Computed values

full-Heusler TiNi2Sn, at 8 gigapascals / PET-OMAD-S (machine-learned potential) / V/N 13.2 Å^3/atom [measured: TiNi2Sn (Fm-3m) at ambient pressure: volume = 14.11 Å³/atom (diffraction)]
CuAu-I GaAlAs2 / AM05 / V/N 22.9 Å^3/atom
MoNbAlC in P-6m2, hexagonal / DFT (LDA) / V/N 13.5 Å^3/atom
AlB2-type NbB2 in P6/mmm, at 4 GPa / DFT (PBEsol) / relative change in volume ΔV/V0 -1.283 %